Cd2CoBiO6 (cadmium cobalt bismuth oxide) (No. 36) by PBE+U => magnetic moment 0.4 μB per atom
B3 aluminum phosphide, +1% (110) biaxial strain, out-of-plane dimension fixed by HSE06 hybrid DFT => calculated band gap 2.3 eV; vs experiment: unstrained AlP (F-43m): band gap 2.45 eV (300 K, indirect)
rhombohedral barium titanate, -1.6% (0001) biaxial strain by PET-MAD-S 1.6 (machine-learned potential) => energy relative to the unstrained cell 6.617 meV/atom, mean in-plane stress, positive in tension -5.287 GPa
wurtzite AlSb (P63mc) by HSE06@PBE => calculated band gap 1.5 eV; vs experiment: AlSb (phase not stated): band gap 1.6 eV (indirect, conduction minimum at X)
tin selenide (SnSe), two-dimensional (2D) nanosheet, biaxial in-plane strain ε = +4.5% by r2SCAN meta-GGA (remark: doubtful: it relaxed to a cell whose proportions differ from the given one's by over 8%) => electron affinity 3.4 eV
InAs (P4/mmm) by vdW-DF-C09 => volume 24 Å³ per atom; vs experiment: InAs (F-43m): volume 27.79 Å³/atom (diffraction)
Sn2Bi2Se5 (tin bismuth selenide) (No. 8) by PET-OMat-S (machine-learned potential) => formation energy -0.4 eV per atom
TaMn3B4O12 (No. 155) by PBE+U => magnetic moment 0.7 μB per atom
Co2RuSi6 (cobalt ruthenium silicide) (No. 71) by RPBE (remark: doubtful: it includes the strain energy of another functional's geometry) => formation energy -0.3 eV per atom
RbLaNiO3 (rubidium lanthanum nickel oxide) (No. 44), at 2 gigapascals by GGA-PBEsol => lattice constant a 3.739 Å, lattice constant b 3.804 Å, lattice constant c 12.16 Å, density 6.359 g/cm³, mean distance to the nearest neighbour 2.070 Å
Mg2LaTaO6 (magnesium lanthanum tantalum oxide) (No. 148), -1% (0001) biaxial strain by GGA-PBEsol => strain normal to the (0001) plane 0.724 %
InScSeTe2, sheet by GGA-PBE (remark: doubtful: the gap is so narrow that the bands may be crossed or inverted) => calculated band gap 0.1 eV
HgGeO3 (No. 155), -3% (0001) biaxial strain by GGA-PBEsol => strain normal to the (0001) plane 2.846 %
Dy7Co4InGe12 (dysprosium cobalt indium germanide) (No. 83) by GGA-PBE => formation energy -0.7 eV per atom
Zn2Te3O8 (No. 15) by GGA-PBEsol => lattice constant a 12.57 Å, lattice constant b 5.208 Å, lattice constant c 11.68 Å, density 5.649 g/cm³, mean distance to the nearest neighbour 1.939 Å, β of the conventional cell 99.39 °; vs experiment: a = 12.681, b = 5.2, c = 11.786 Å (single crystal, single-crystal X-ray diffraction, on the paper's own axes)
GeSi5 (No. 187) by MS2 (remark: doubtful: it includes the strain energy of another functional's geometry) => formation energy 0.0 eV per atom
LiBS2 (R3m), at 2 GPa by GGA-PBE => hole mass (harmonic mean over directions) 0.798 m_e
TaSeS (No. 187) by rev-vdW-DF2 => formation energy -1.0 eV per atom
LiPS3 (C2/m) by GGA-PBEsol => calculated band gap 1.7 eV
WMoSe6 (tungsten molybdenum selenide), two-dimensional (2D) nanosheet by GGA-PBE => calculated band gap 0.0 eV
WMo2 intermetallic (No. 69) by DFT-LDA => calculated band gap 0.0 eV
BaSrTiSnO6 (No. 99) by GGA-PBEsol => volume 13 Å³ per atom
LiCo4Au2Cd intermetallic (No. 47) by DFT-LDA => formation energy 0.3 eV per atom
Zn2VAsO7 (No. 12) by GGA-PBEsol => lattice constant a 10.68 Å, lattice constant b 8.712 Å, lattice constant c 6.217 Å, density 4.650 g/cm³, mean distance to the nearest neighbour 1.779 Å, β of the conventional cell 114.4 °